[r2SCAN] BaZnO2 (Pnma): volume = 15.8 Å3/atom; vs observed: BaZnO2 (P3121): volume 16.84 Å³/atom (diffraction)
[r2SCAN] Ti5Ge3 (titanium germanide) (P63/mcm, No. 193): volume = 16.0 Å3/atom; vs observed: volume 16.06 Å³/atom (diffraction)
[r2SCAN+rVV10] Ca2P2Se6 (R-3, No. 148): volume = 26.8 Å3/atom; vs observed: Ca2P2Se6 (P21/c): volume 24.90 Å³/atom (diffraction)
[r2SCAN] AgTiMoS4 (Imma), no spin: volume = 19.1 Å3/atom
[r2SCAN+U] Cs2RbCoF6 (Fm-3m), no spin: volume = 18.5 Å3/atom
[r2SCAN] La2LuSi2 (P4/mbm): volume = 26.3 Å3/atom
[r2SCAN+rVV10] CsSc2AsS2 (P-3m1, No. 164): volume = 23.8 Å3/atom
[r2SCAN+rVV10] Ruddlesden-Popper Ba3Zr2S7 (I4/mmm, No. 139): volume = 26.6 Å3/atom; vs observed: volume 26.55 Å³/atom (295 K, diffraction)